First-principles data

Compound & Space group & Case & experimental value & Method & V/N [Å^3/atom] \\
\hline
beta-silicon nitride & - & +3.6% biaxial strain in the (0001) plane & unstrained Si3N4 (P63/m): volume = 10.39 Å³/atom (200 K, diffraction) & SevenNet-l3i5 (machine-learned potential) & 11 \\
TiCuAl2 & Imm2 & +3% uniaxial strain along [010] & - & SevenNet-0 (machine-learned potential) & 15 \\
wurtzite ZnSe & P63mc & +3% biaxial strain in the (0001) plane & unstrained ZnSe (P63mc): volume = 22.39 Å³/atom (diffraction) & vdW-DF-cx & 24 \\
trigonal ordered MoSe$_{0.25}$Te$_{1.75}$ & No. 156 & +1.5% biaxial strain in the (0001) plane & - & rev-vdW-DF2 & 25 \\
rhombohedral VHfCN & No. 160 & -1.5% biaxial strain in the (0001) plane & - & PBEsol & 10 \\
hexagonal ordered Ta$_{0.5}$Nb$_{0.5}$S$_{2}$ & No. 187 & +2.4% biaxial strain in the (0001) plane & - & rVV10 & 20 \\
SrNbO2S & P4/mmm & - & - & PBE & 17 \\
HfZrTi2S8 & Cmm2 & -1% biaxial strain in the (001) plane & - & PBE & 21 \\
rhombohedral ordered Cd$_{0.8}$Zn$_{0.2}$O & No. 166 & - & - & LDA & 12 \\
cubic ordered AlSb$_{0.75}$P$_{0.25}$ & No. 215 & +2% uniaxial strain along [111] & - & PBEsol & 27 \\
orthorhombic Ca$_{3}$SiS & No. 74 & - & - & PBEsol & 27 \\
BaSrZrTiO6 & Pmm2 & - & - & vdW-DF-C09 & 13 \\
BaSrZr2O6 & Pmm2 & +1.5% biaxial strain in the (001) plane & - & PBE & 15 \\
orthorhombic indium antimonide & No. 71 & - & InSb (F-43m): volume = 33.85 Å³/atom (diffraction) & PBEsol & 27 \\
Lu$_{2}$CdS$_{4}$ thiospinel & - & - & volume = 23.41 Å³/atom (diffraction) & LDA & 23 \\
monoclinic ordered Si$_{0.5}$Ge$_{0.5}$ & No. 8 & - & - & PBE & 22 \\